compound, symmetry, system, method, remark, result, experiment
intermetallic MnFe2Co2, Fmmm, +1.5% equibiaxial strain in (001), PBEsol, -, length of lattice vector a 2.798 angstrom; unit cell dimension b 4.038 angstrom; lattice constant c 19.59 angstrom; theoretical density 8.539 g/cc; average nearest-neighbor distance ⟨d_NN⟩ 2.404 angstrom; distance from iron to the closest atom in its first coordination shell 2.403 angstrom, -
In2AlP2As, P3m1, -, PBE0@PBE, -, calculated band gap E_g 1.7 eV, -
barium ditelluride (BaTe2), I4/mcm, -1% equibiaxial strain in (001), PBE0, -, calculated lowest direct bandgap 2.290 eV, -
gold copper oxide AuCuO, Cmme, -, rSCAN, doubtful: it includes the strain energy of another functional's geometry, formation enthalpy -0.2 eV per atom, -
K2FI, P4/mmm, under an applied pressure of 1 GPa, PBE, -, V/N 28 A^3/atom, -
tin (Sn), P63/mmc, -, GFN1-xTB (tight binding), -, elastic modulus C44 17.06 GPa; ν_H 0.353; empirically estimated Vickers hardness 2.859 GPa; v_L (polycrystal) 3.820 km/s; shear sound speed (polycrystalline) 1.820 km/s; Debye temperature Θ_D from the average sound velocity 187.2 K, "Sn (I41/amd): Poisson's ratio = 0.36, longitudinal speed of sound = 3320 m/s, or 3.32 km/s (298 K, rolled), transverse speed of sound = 1740 m/s, or 1.74 km/s, Debye temperature = 199 K (calorimetric, limit T to 0 K); Sn (body-centred tetragonal, I41/amd): Vickers hardness = 5.2 kgf/mm², or 0.051 GPa"
manganese iridium mercury germanide Mn2Ir4HgGe, R-3m, -, r2SCAN, doubtful: it includes the strain energy of another functional's geometry, formation enthalpy -0.1 eV per atom, -
scandium lead tantalum oxide ScPb2TaO6, P4/mmm, initialized in the P4/mmm phase, WC, -, formation enthalpy -2.6 eV per atom, -
magnesium tin zinc oxide Mg2SnZn2O5, R3m, -, PBE, -, theoretical density 4.671 g/cc; average nearest-neighbor distance ⟨d_NN⟩ 2.028 angstrom; length of lattice vector a 3.300 angstrom; lattice constant c 42.77 angstrom; Sn-site bond length averaged over the 4 nearest neighbours 2.341 angstrom, -
Pd6TlBBi, P-6, -, r2SCAN, -, D(E) averaged from about 0.2 eV below to about 0.2 eV above E_F 0.341 states/eV per atom, -
CdI2-type ferrous chloride, -, "biaxially strained by -3% in the (0001) plane, cell otherwise fixed", rev-vdW-DF2, -, D(E) averaged from about 0.2 eV below to about 0.2 eV above E_F 0.706 states/eV per atom; avg. Fermi velocity v_F 1.701 10⁵ m/s; spin polarization near the Fermi level -100 %; max. atomic spin moment m_s 3.478 μ_B; E_strain 13.10 meV/atom; average in-plane stress (σ_xx + σ_yy)/2 (tensile > 0) -3.363 GPa, "unstrained FeCl2 (rhombohedral, R-3m): ordered moment = 4.5 μB (for Fe, neutron diffraction)"
Y6ScInN8, R-3m, -, PBEsol, -, electron effective mass 0.27 m_0, -
MgGeN2, R3m, -, PET-OMat-S (machine-learned potential), -, G_VRH 69.96 GPa; isotropic Young's modulus in the Voigt–Reuss–Hill (VRH) scheme 176.9 GPa; elastic modulus C11 239.1 GPa; elastic modulus C12 84.04 GPa; elastic modulus C13 49.19 GPa; elastic modulus C33 283.9 GPa, -
MnSiN2, Pna21, +0.5% biaxial strain in the (010) plane, LAK, -, total magnetic moment per atom 0.0 μ_B/atom, -
GeSiO4, I-4, +1.5% biaxial strain in the (001) plane, PBE, without LO-TO splitting, highest Γ-point phonon frequency 986 cm-1, -
yttrium gallium nitride YGa2N3, P21/m, -, r2SCAN+SOC, -, V/N 13 A^3/atom, -
magnesium manganese oxide MgMnO2, Cm, -, PBE, -, max. atomic spin moment m_s 4.216 μ_B, -
rhombohedral perovskite GaLaO3, -, +1.2% equibiaxial strain in (0001), PBE, -, V/N 12 A^3/atom, unstrained GaLaO3 (R-3c): volume = 11.91 Å³/atom (diffraction)
sodium iridium oxide Na4IrO4, I4/m, uniaxial strain ∥ [110]: -2.4%, LDA, -, D(E) averaged from about 0.2 eV below to about 0.2 eV above E_F 0.460 states/eV per atom; spin polarization near the Fermi level -6.23 %; max. atomic spin moment m_s 1.259 μ_B; E_strain 2.764 meV/atom; uniaxial stress (tension positive) -2.867 GPa, -
lead niobium zirconium oxide Pb2NbZrO6, P4/mmm, -1% equibiaxial strain in (001), CHGNet 0.3.0 (machine-learned potential), -, E_strain 2.643 meV/atom; average in-plane stress (σ_xx + σ_yy)/2 (tensile > 0) -2.878 GPa, -
hafnium nickel silicide HfNiSi, F-43m, under an applied pressure of 4 GPa, PET-OMat-S+D3(BJ) (machine-learned potential), -, lowest Γ-point phonon frequency excluding acoustic modes (imaginary reported as negative) 261.6 cm-1, -
HfO2, P42/nmc, -, PBE, -, static k value 137, HfO2 (phase not stated): static permittivity = 25 (298 K)
trigonal tellurium, P3121, -, revPBE, doubtful: it relaxed to a cell whose proportions differ from the given one's by over 8%, V/N 37 A^3/atom, volume = 34.00 Å³/atom (diffraction)
C3Si7, R3m, -, PET-MAD-S 1.6 (machine-learned potential), -, elastic modulus C44 81.43 GPa; ν_H 0.243; empirically estimated Vickers hardness 12.30 GPa; v_L (polycrystal) 9.135 km/s; shear sound speed (polycrystalline) 5.322 km/s; Debye temperature Θ_D from the average sound velocity 739.4 K, -